compound; symmetry; system; method; remark; result; measured
perovskite-type YRh3B; -; -; GGA-PBEsol; -; calculated band gap 0.00 eV; band gap 0 eV (a metal, no gap)
LuYO3; P3m1; +1% uniaxial strain along [11-20]; AM05; -; "energy relative to the unstrained cell 0.205 meV/atom; uniaxial stress, positive in tension 0.674 GPa"; -
BaSrZr2O6; P4/mmm; -; PET-OMat-S+D3(BJ) (machine-learned potential); -; volume 14.6 Å³ per atom; -
LaZrBr2; R3m; -1% biaxial strain in the (0001) plane; PBE+D3(BJ); doubtful: the average over energy may be far from the value at the Fermi level itself, and can even change the other way; density of states within about 0.2 eV of the Fermi level 1.100 states/eV per atom; -
LaYSc2O6; Cm; uniaxial strain ∥ [100]: +0.75%; DFT-LDA; -; volume 12.8 Å³ per atom; -
GaInAsSb; P3m1; -; SevenNet-0 (machine-learned potential); -; formation energy -0.18 eV per atom; -
YSc2AlN4; R3m; -; PET-OMAD-S (machine-learned potential); -; bulk modulus 196 GPa; -
Ga3YN4; P-43m; -; GFN1-xTB (tight binding); -; "longitudinal speed of sound in a polycrystal 4.364 km/s; transverse speed of sound in a polycrystal 2.148 km/s; elastic Debye temperature 317.6 K"; -